Crystal; Space group; lab value; Theory; Formation energy from the elements [eV atom⁻¹]
TiNb2AlB8; P6/mmm; -; r2SCAN; -0.67
Hf5Zr3Ti; P-62m; -; r2SCAN; 0.02
Mg2AlTi9N12; P2/m; -; r2SCAN; -1.77
rock-salt LaN; Fm-3m; formation enthalpy -316.9 kJ/mol (powder, 298 K, oxide melt solution calorimetry); r2SCAN+rVV10; -1.58
MoO3; Pmc21; MoO3 (orthorhombic, Pnma): formation enthalpy -745 kJ/mol (298 K); r2SCAN+U; -1.89
Cu5AgBe3B; P4mm; -; r2SCAN; 0.12
Al7O3(PO4)5; C2; -; r2SCAN; -2.90
Ta2O3N; Pn-3m; -; PBEsol; -2.05